DFT results

Sn4ZrGe3 in P3m1, No. 156
functional: HSE03
remark: doubtful: the step to a band edge, which was taken from another method's bands, may not hold here
calculated band gap: 0.35 eV

rock-salt CaS, strained +2.25% in shear between [110] and [001]
functional: B3PW91
calculated smallest direct gap: 5.130 eV
measured: unstrained CaS (Fm-3m): smallest direct gap = 5.3 eV

Ca2LaCP in P4mm, No. 99, under an applied pressure of 6 GPa
functional: DFT (PBEsol)
calculated band gap: 0.00 eV

Eu2TiO4 in I4/mmm, No. 139
functional: PBEsol+U
largest spin moment on one atom: 6.771 μB

ordered Ba0.5Sr0.5CaSn in Pmn21, No. 31
functional: DFT (PBEsol)
calculated smallest direct gap: 0.290 eV

HfVO4 in I-4m2
functional: DFT (PBE)
volume: 12.7 Å³ per atom

GaAlPBi in Pm, No. 6
functional: PET-OMat-S (machine-learned potential)
energy relative to the Pmm2 order: 20.31 meV/atom

InAlSe3 in C2/m, No. 12
functional: HSE06@PBE
calculated band gap: 0.86 eV

ordered Ge0.75Si0.25 in P3m1, No. 156
functional: r2SCAN meta-GGA
volume: 22.0 Å³ per atom

SrAl4O7 in C2/c, No. 15, uniaxial [100] strain of -3.6%, laterally clamped
functional: DFT (PBEsol)
energy relative to the unstrained cell: 10.06 meV/atom
uniaxial stress, positive in tension: -6.574 GPa

rock-salt NaI, uniaxial [111] strain of -4.5%, laterally clamped
functional: DFT (PBEsol)
remark: doubtful; without LO-TO splitting
highest zone-center phonon frequency: 144 cm⁻¹
measured: NaI (Fm-3m): highest zone-centre phonon = 115 cm⁻¹ (film, far-infrared transmission)

Ag2CdSiSe4 in I-4, No. 82
functional: PET-MAD-S 1.6 (machine-learned potential)
volume: 25.7 Å³ per atom